First-principles data

Compound; Space group; System; Functional; Remark; Result; experiment
Cr4N; Cmmm; -; r2SCAN; -; density of states within about 0.2 eV of the Fermi energy 1.075 states/eV per atom; -
NbZr2; P6/mmm, no. 191; in the HfZr2 lattice; r2SCAN; -; "density of states within about 0.2 eV of the Fermi energy 1.310 states/eV per atom; average Fermi velocity 3.252 10⁵ m/s"; -
In2AlP3; P-3m1, no. 164; -1% equibiaxial strain in (0001); LDA; -; density of states within about 0.2 eV of the Fermi energy 0.499 states/eV per atom; -
L12 TiIr3; Pm-3m, no. 221; under 20 GPa; vdW-DF2; -; "density of states within about 0.2 eV of the Fermi energy 0.730 states/eV per atom; average Fermi velocity 4.717 10⁵ m/s"; -
Mn4Fe; I4/m; at 6 GPa; r2SCAN; doubtful: it relaxed to a cell whose proportions differ from the given one's by over 8%; "density of states within about 0.2 eV of the Fermi energy 0.946 states/eV per atom; spin polarization near E_F 53.91 %; largest single-site spin moment (m_max) 2.349 μB"; -
YbMn2Sb2; P-3m1, no. 164; -; PBEsol+SOC; "not the ground state; 4f moments left out"; "density of states within about 0.2 eV of the Fermi energy 0.910 states/eV per atom; largest single-site spin moment (m_max) 4.049 μB; largest magnitude of the atomic orbital moment μ_L 0.031 μB"; ordered moment = 3.6 μB (for Mn, give or take 0.1, by neutron diffraction)
Ti4Zn; I4/mmm, no. 139; -; HSE06; doubtful: it relaxed to a cell whose proportions differ from the given one's by over 8%; "density of states within about 0.2 eV of the Fermi energy 0.746 states/eV per atom; arithmetic mean of the Voigt and Reuss shear moduli 68.82 GPa; aggregate Young's modulus Y (VRH) 173.8 GPa; C11 229.6 GPa; C12 29.50 GPa; C13 108.2 GPa"; -
Sc5Co4Ni; P4/mmm; +2.4% uniaxial strain along [100], other dimensions held; rMS-RPBEl; -; "density of states within about 0.2 eV of the Fermi energy 0.445 states/eV per atom; spin polarization near E_F 25.81 %; largest single-site spin moment (m_max) 1.047 μB"; -
TaZn5; P-62m; -; r2SCAN+SOC; -; density of states within about 0.2 eV of the Fermi energy 0.487 states/eV per atom; -
1T-SiTe2; P-3m1; -; r2SCAN; -; "density of states within about 0.2 eV of the Fermi energy 0.396 states/eV per atom; average Fermi velocity 5.185 10⁵ m/s"; -
Sb4S5Te; C2/m, no. 12; -; r2SCAN; -; density of states within about 0.2 eV of the Fermi energy 0.044 states/eV per atom; -
BaSrIrGa; R3m, no. 160; -; r2SCAN+rVV10; -; "density of states within about 0.2 eV of the Fermi energy 0.753 states/eV per atom; average Fermi velocity 2.648 10⁵ m/s"; -
PdAu5; Cmmm, no. 65; in the NiAu5 lattice; HSE06; -; density of states within about 0.2 eV of the Fermi energy 0.232 states/eV per atom; -
Sr2CuGe; R3m; -; OFR2; -; "density of states within about 0.2 eV of the Fermi energy 0.749 states/eV per atom; average Fermi velocity 2.960 10⁵ m/s"; -
Sn2Pb3Si3; Cmm2, no. 35; under biaxial strain of +1% in the (001) plane, other dimensions fixed; TM; -; density of states within about 0.2 eV of the Fermi energy 0.170 states/eV per atom; -
FeCoNi2; P4/mmm, no. 123; -1% equibiaxial strain in (001); OFR2; -; "density of states within about 0.2 eV of the Fermi energy 0.525 states/eV per atom; average Fermi velocity 4.147 10⁵ m/s; spin polarization near E_F -41.38 %; largest single-site spin moment (m_max) 2.769 μB; strain energy 2.790 meV per atom; average in-plane stress (tensile positive) -3.742 GPa"; -
TiHfCu2Ge4; P4mm, no. 99; -; r2SCAN; -; density of states within about 0.2 eV of the Fermi energy 0.431 states/eV per atom; -
SnSi3; Cmcm, no. 63; -1.5% equibiaxial strain in (100); AM05; -; "density of states within about 0.2 eV of the Fermi energy 0.209 states/eV per atom; average in-plane stress (tensile positive) -1.685 GPa"; -
AgAuIn2; P-3m1, no. 164; -; vdW-DF-cx; -; "density of states within about 0.2 eV of the Fermi energy 0.413 states/eV per atom; average Fermi velocity 10.27 10⁵ m/s"; -
MgZr2Cu; P4mm; -; rSCAN; -; "density of states within about 0.2 eV of the Fermi energy 0.557 states/eV per atom; average Fermi velocity 3.959 10⁵ m/s"; -
Hf5Se; C2/m, no. 12; -; r2SCAN+D3(BJ)-ATM; -; density of states within about 0.2 eV of the Fermi energy 0.897 states/eV per atom; -
ZrSi2Ge; I4/mmm, no. 139; in the ZrGa2Ge lattice; MS-PBEl; -; "density of states within about 0.2 eV of the Fermi energy 0.529 states/eV per atom; average Fermi velocity 5.731 10⁵ m/s"; -
BaMgIn3; I-4m2, no. 119; -; LDA (VWN); -; density of states within about 0.2 eV of the Fermi energy 0.341 states/eV per atom; -
Ca2InCuP2; P-6m2, no. 187; in the Ca2AuCuP2 lattice; PBEsol; -; density of states within about 0.2 eV of the Fermi energy 0.453 states/eV per atom; -